{"formula": "PdTa2S2Se4", "sg": "C2/m", "case": "-1% biaxial strain in the (010) plane", "xc": "PBE+D3(BJ)", "atomic volume [Å^3/atom]": 20.2}
{"formula": "ZrMoN2", "sg": "C2/m, no. 12", "case": "under biaxial strain of -1.6% in the (001) plane", "xc": "GGA-PBEsol", "atomic volume [Å^3/atom]": 10.8}
{"formula": "tin disulfide", "sg": "P63/mmc, no. 194", "xc": "PBE+D3(BJ)", "atomic volume [Å^3/atom]": 22.1}
{"formula": "wurtzite CdSe", "sg": "P63mc", "case": "at 6 GPa", "xc": "SevenNet-l3i5 (machine-learned potential)", "atomic volume [Å^3/atom]": 26.9, "experiment": "CdSe (P63mc) at ambient pressure: volume 28.05 Å³/atom (diffraction)"}
{"formula": "aragonite-type barium carbonate", "xc": "GGA-PBEsol", "atomic volume [Å^3/atom]": 14.9, "experiment": "volume 15.22 Å³/atom (diffraction)"}
{"formula": "TiMo3Se8", "sg": "Imm2, no. 44", "xc": "rev-vdW-DF2", "atomic volume [Å^3/atom]": 20.7}
{"formula": "RuCoAl2", "sg": "Fm-3m, no. 225", "xc": "MACE-MPA-0 (machine-learned potential)", "atomic volume [Å^3/atom]": 12.6}
{"formula": "ordered Ga0.5Al1.5O3", "sg": "R3, no. 146", "case": "uniaxially strained by -3% along [0001]", "xc": "MACE-MPA-0 (machine-learned potential)", "atomic volume [Å^3/atom]": 8.9}